Relaxed structures from a DFT study of Si on O's site in TiO2 (P42/mnm)

They can include metastable forms and reference structures, such as a clean host or a free molecule. Learned potentials proposed many of the starting structures, and made any amorphous part.

A periodic cell (O51SiTi26, charge +4), relaxed in r2SCAN with forces of up to 0.30 eV/Å left:
78
Lattice="9.1927 0 -2.9531 0 4.5963 -8.8593 4.5963 9.1927 0" pbc="T T T"
O 8.552 5.693 -10.533
O 9.952 8.077 -10.526
Ti 6.747 6.9 -10.295
O 8.297 10.087 -10.286
Ti 11.498 11.45 -10.257
O 10.085 12.842 -10.345
Ti 4.636 4.508 -8.864
O 6.046 5.921 -8.867
O 10.643 6.005 -8.86
O 3.197 7.77 -8.857
O 7.791 7.752 -8.863
Ti 9.193 9.056 -8.854
O 10.637 10.51 -8.87
O 5.991 10.609 -8.858
O 7.809 12.368 -8.86
O 12.371 12.426 -8.886
Ti 9.283 4.696 -8.847
Ti 4.636 9.246 -8.818
Ti 4.627 13.436 -8.837
O 5.499 3.663 -7.37
O 3.693 5.472 -7.407
O 8.326 5.473 -7.359
Ti 6.913 6.86 -7.358
O 10.077 8.238 -7.377
O 5.493 8.265 -7.382
O 8.324 10.045 -7.429
O 3.728 10.094 -7.375
O 12.938 10.133 -7.375
Ti 6.991 11.446 -7.378
Ti 11.527 11.484 -7.413
O 0.95 3.672 -7.34
Ti 2.489 6.934 -7.319
Ti 11.495 6.9 -7.328
O 3.233 3.176 -5.909
O 7.781 3.172 -5.902
Ti 9.162 4.476 -5.919
Ti 4.601 4.59 -5.916
O 10.642 5.931 -5.886
O 5.989 5.987 -5.908
O 3.188 7.848 -5.879
O 7.771 7.799 -5.914
Ti 4.669 9.206 -5.895
Ti 9.169 9.17 -5.895
O 10.632 10.527 -5.91
O 6.04 10.565 -5.913
Ti 2.311 2.286 -4.46
Ti 6.733 2.282 -4.466
O 0.902 3.693 -4.462
O 8.292 5.518 -4.498
Ti 11.488 6.877 -4.479
O 5.497 3.684 -4.414
O 3.729 5.52 -4.443
Ti 6.849 6.928 -4.446
O 5.497 8.313 -4.383
O 10.07 8.254 -4.433
O 8.318 10.087 -4.426
O 9.941 3.496 -4.253
O 8.533 1.105 -4.243
Si 9.331 2.252 -2.966
O 7.865 3.148 -2.954
O 3.178 3.253 -2.97
Ti 4.588 4.694 -2.95
Ti 9.147 4.906 -2.979
O 6.019 5.978 -2.951
O 7.822 7.75 -2.961
Ti 9.203 9.129 -2.968
O 1.441 1.417 -2.945
O 6.018 1.355 -2.947
O 10.619 5.978 -2.949
O 3.179 7.844 -2.91
O 12.365 7.782 -2.945
Ti 4.631 9.312 -2.947
O 3.7 0.873 -1.455
Ti 2.499 2.313 -1.527
O 5.491 3.678 -1.489
O 3.718 5.504 -1.456
Ti 6.922 6.895 -1.484
O 5.537 8.29 -1.509
